First-principles data

At the G0W0 with spin-orbit coupling level, ZnSnSbP (I2_12_12_1, No. 24) shows a calculated band gap of 0.32 eV.
According to r2SCAN+rVV10, Mg3TeO6 (R3) has a calculated band gap of 4.00 eV.
At the r2SCAN+rVV10 level, NiZrTe2 (Cmce, No. 64) shows a calculated band gap of 0.00 eV.
At the GW (G0W0@r2SCAN) level, CaP3 (C2/m, No. 12) (start: r²SCAN) shows a calculated band gap of 0.86 eV.
According to HSE06, AgZnGaSe3 (I-42d, No. 122) has a calculated band gap of 1.58 eV.
According to r2SCANh, ordered Sn0.9375Si0.0625S2 (R-3m, No. 166) has a calculated band gap of 2.03 eV.
At the HSE06 level, LiAlSe2 (Pna21) shows a calculated band gap of 4.18 eV. Measurements on it find a band gap of 3.6 eV (powder, optical band gap).
At the HSE06 level, Tl2Mg2S5 (P-3m1, No. 164) shows a calculated band gap of 1.49 eV.
At the r²SCAN level, RuTe8S7O32 (P1, No. 1) shows a calculated band gap of 1.39 eV.
At the G0W0 with spin-orbit coupling level, Sr15SnNb8O24N8 (Cm) shows a calculated band gap of 1.78 eV.
At the HSE06 level, kukharenkoite-(La) (Ba2La(CO3)3F) shows a calculated band gap of 6.60 eV.
At the DD-r2SCANH with spin-orbit coupling level, ZnWO4 (P2/c, No. 13) shows a calculated band gap of 5.02 eV.
At the HSE06 level, TiNbSbO6 (P1) shows a calculated band gap of 3.32 eV.
According to HSE06, La2MgHfO6 (R-3, No. 148) has a calculated band gap of 6.31 eV.
At the HSE06 level, Li2SrSe2 (P-3m1) shows a calculated band gap of 3.81 eV.
According to HSE06, Ag2CdSnTe3Se (Cm, No. 8) has a calculated band gap of 0.57 eV.
At the HSE06 level, KTlCO3 (C2/m, No. 12) shows a calculated band gap of 3.62 eV.
According to r2SCAN0, Ca6ZrO8 (Fm-3m) has a calculated band gap of 6.91 eV.
According to HSEsol, Ag16In15AsSe16S16 (C2, No. 5) has a calculated band gap of 1.12 eV.
According to HSE06, La3ScO6 (R-3, No. 148) has a calculated band gap of 5.63 eV.
At the HSEsol level, Tl7AgTi8W8O40F8 (Cm) shows a calculated band gap of 4.14 eV.
At the HSE06 level, WO3 (P21/c) shows a calculated band gap of 3.11 eV. Measurements on WO3 (phase not stated) find a band gap of 2.8 eV (orthorhombic).
At the HSE06 level, BaSr2O3 (P-3m1, No. 164) shows a calculated band gap of 4.17 eV.
At the HSE06+D3 level, MgIn2Te2Se2 (C2, No. 5) shows a calculated band gap of 1.94 eV.